DFT results

KInSe2 (space group I-42d), +1% biaxial strain in the (001) plane
functional: HSE06@PBE
calculated min. direct gap: 2.039 eV
expt.: KInSe2 (C2/c): band gap 2.71 eV (film, UV/visible spectroscopy)

tetragonal AgTi2 (space group I4/mmm)
functional: r2SCAN
volume per atom: 17.1 A^3/atom

tetragonal Hf2LaKS6 (space group P4/mmm)
functional: r2SCAN
remark: doubtful: the cell is unstable against strain in DFT
K0: 82 GPa

trigonal Zn8CdMgSe10 (space group P3m1)
functional: MACE-MPA-0 (machine-learned potential)
volume per atom: 24.7 A^3/atom

Cd2SeTe (space group P3m1), -1.5% biaxial strain in the (0001) plane
functional: PET-MAD-S 1.6 (machine-learned potential)
E(ε) − E(0): 2.971 meV/atom
⟨σ∥⟩ (tension positive): -1.010 GPa

monoclinic WTa7C6Si2 (space group Cm), -1.6% uniaxial deformation along [001]
functional: PBE
volume per atom: 12.7 A^3/atom

rhombohedral Zn3Mg4O7 (space group R-3m), +1.2% biaxial strain parallel to (0001)
functional: r2SCAN
calculated min. direct gap: 2.619 eV

orthorhombic Au2CsBr3 (space group Cmcm)
functional: PBE
unit-cell parameter a: 10.95 Å
unit-cell parameter b: 14.11 Å
c-axis length: 5.653 Å
calculated density: 5.832 g/cc
mean NN distance: 2.852 Å

trigonal NiCoTe2 (space group P-3m1)
functional: PBE
electronic density of states near the Fermi level (within about 0.2 eV): 0.786 states/eV per atom
average vF: 3.338 10⁵ m/s

B1 germanium carbide, +3% biaxial strain parallel to (001)
functional: GFN1-xTB (tight binding)
lowest Γ-point phonon frequency excluding acoustic modes (imaginary reported as negative): -357.8 cm-1

anatase-type SnO2 (space group I41/amd), +3% uniaxial strain along [001]
functional: LDA
calculated band gap: 1.58 eV
expt.: unstrained SnO2 (phase not stated): band gap 3.6 eV (macroscopic bulk)

orthorhombic PbCsBr2I (space group Amm2), +3% uniaxial deformation along [100]
functional: PET-OMAD-S+D3(BJ) (machine-learned potential)
volume per atom: 42.5 A^3/atom

hafnium diselenide, 2D sheet, uniaxial strain of +2.4% in the sheet plane, transverse to the shortest primitive vector
functional: HSE06@PBE
calculated min. direct gap: 2.177 eV

Ba4Te3Se (space group Pm-3m)
functional: MACE-MPA-0 (machine-learned potential)
lowest Γ-point phonon frequency excluding acoustic modes (imaginary reported as negative): 40.12 cm-1

monoclinic InGa5N6 (space group P2/m)
functional: PBEsol
average Ga-site bond length (6 nearest neighbors): 2.136 Å

orthorhombic InSc3N4 (space group Cmmm), -1.2% biaxial strain parallel to (001)
functional: PBE
volume per atom: 11.7 A^3/atom